1. CaPd3Al2 (P6/mmm): vdW-DF2 (remark: doubtful) mean density of states in a window of roughly ±0.4 eV centred on EF 0.344 states/eV per atom
2. Ni5Pt2 (C2/m, #12): r2SCAN net magnetization 0.66 Bohr magnetons per atom
3. YHBrI (P-3m1, #164), two-dimensional (2D) nanosheet, 2 layers thick: HISS+SOC theoretical energy band gap 4.29 eV
4. LaMg5Sr4 (P4/mmm, #123), (110) facet, slab thickness = 11.5 Å: vdW-DF (remark: doubtful: it includes the strain energy of another functional's geometry) surface energy per unit area 0.69 J m⁻²
5. CdCrO6I (P312, #149), (11-20) facet, slab thickness = 10.2 Å: r2SCAN+rVV10 (remark: not the ground state) net magnetization 0.22 Bohr magnetons per atom
6. Ga2InTeSe2 (P1, #1), Se-site P (site 4 of 4), substitution level 1/12: rVV10 theoretical E_LUMO − E_HOMO 0.000 eV
7. Sn7SiC4Ge4 (Cm, #8): PBEsol atomic volume 20.5 Å³ per atom
8. Cu5Rh (C2/m, #12), (010) facet, slab thickness = 7.3 Å: LDA mean density of states in a window of roughly ±0.2 eV centred on EF 0.536 states/eV per atom
9. RhTa (P2/m, #10), (001) facet, slab thickness = 4.5 Å: HSE06 (remark: doubtful: it includes the strain energy of another functional's geometry) surface energy per unit area 2.33 J m⁻²
10. Ba2EuCu6Al3 (C2/m): PBEsol bulk elastic modulus 57 GPa
11. Ti3C (Immm, #71), (010) facet, slab thickness = 12.5 Å: HSE06 theoretical energy band gap 0.00 eV
12. Al5InN4P2 (Cm, #8): PBEsol mean density of states in a window of roughly ±0.4 eV centred on EF 0.049 states/eV per atom
13. Ga5InP4As2 (Pm, #6), As-site Se (next to 2 Ga and 2 In), substitution level 1/4: HSE06 (remark: doubtful: the k-mesh, or the interpolation on it, may be too coarse) theoretical largest gap near EF 1.615 eV
14. Zr4CoPd (P4/mcc), (101) surface, 6.2 Å film: PBEsol mean density of states in a window of roughly ±0.2 eV centred on EF 1.235 states/eV per atom
15. ScVO3 (R-3), (11-20) surface, 10.3 Å film: r2SCAN net magnetization 0.40 Bohr magnetons per atom
16. Ga7P3As2Sb2 (Cm, #8), neutral Sb on the P site (site 2 of 3), 42-site supercell, all Δμ = 0 relative to the elemental phases: SOGGA (remark: doubtful: it includes the strain energy of another functional's geometry) defect formation enthalpy ΔHf 0.40 eV
17. Cu11CaSi (P-1, #2), neutral Si on the Cu site (next to 8 Cu and 2 Si), 26-site supercell, all Δμ = 0 relative to the elemental phases: r2SCAN defect formation enthalpy ΔHf 0.14 eV
18. Al4NiIr3Y2 (P-4m2, #115), neutral Ni on the Y site, supercell of 30 atoms: HISS mean density of states in a window of roughly ±0.4 eV centred on EF 0.359 states/eV per atom
19. Sn2RbKO3 (R-3m, #166): SCAN mh* (harmonic average over directions) 0.235 mₑ
20. Al3TiN4 (I4/mmm, #139), neutral vacant N site (next to 5 Al and 1 Ti), 40-site supercell, all Δμ = 0 relative to the elemental phases: HSE06 (remark: doubtful: it includes the strain energy of another functional's geometry) defect formation enthalpy ΔHf 4.29 eV
21. Au4PtY5 (P4/mmm, #123): PBEsol atomic volume 22.0 Å³ per atom
22. TaTiMg (P4/nmm, #129): r2SCAN mean density of states in a window of roughly ±0.4 eV centred on EF 0.895 states/eV per atom
23. MgCd3SeTe3 (Amm2), Sb substituting for Se, 1 in 4: mBEEF (remark: doubtful: it includes the strain energy of another functional's geometry) substitution energy 2.09 eV
24. AgAu2PdCa4 (R-3m, #166): r2SCAN lattice parameter a 5.096 Å, c-axis length 24.88 Å, crystallographic density Dx 6.843 g/cm³, mean distance to the closest neighbouring atom 3.069 Å, shortest interatomic distance d_min 3.028 Å
25. Ga12Te3Se3S4 (P2/m, #10): PBEsol atomic volume 20.5 Å³ per atom
26. orthorhombic SnTi3, (010) facet, slab thickness = 5.2 Å: rev-vdW-DF2 E_vac − EF 4.31 eV
27. ordered Hf2Ge0.5Si0.5 (P4/mcc, #124), Hf-site Ti, substitution level 1/16: r2SCAN lattice parameter a 6.557 Å, c-axis length 5.216 Å, avg. dopant–NN distance (15 neighbors) 3.161 Å, relative change in mean atomic volume -0.908 %
28. Pd3Eu, thin (111)-oriented layer, about 7 Å thick, with yttrium in place of the outermost europium: HSE06 mean density of states in a window of roughly ±0.2 eV centred on EF 0.271 states/eV per atom, spin polarisation in the vicinity of the Fermi level 15.11 %, largest atomic spin magnetic moment 6.107 Bohr magnetons
29. CaSnO3 (Pnma): r2SCAN+rVV10 theoretical largest gap near EF 3.230 eV, theoretical E_LUMO − E_HOMO 3.230 eV [expt.: band gap = 4.6 eV (powder, diffuse reflectance)]
30. ScBa2O4 (I4/mmm, #139): AM05 (remark: doubtful: it includes the strain energy of another functional's geometry) E_form -2.90 eV atom⁻¹
31. BiIn2Ni2 (P3m1, #156), neutral interstitial Ni, 30-site supercell, all Δμ = 0 relative to the elemental phases: r2SCAN defect formation enthalpy ΔHf 0.84 eV
32. Pt3Co (R-3m, #166), (11-20) facet, slab thickness = 4.1 Å: optB88-vdW E_vac − EF 5.09 eV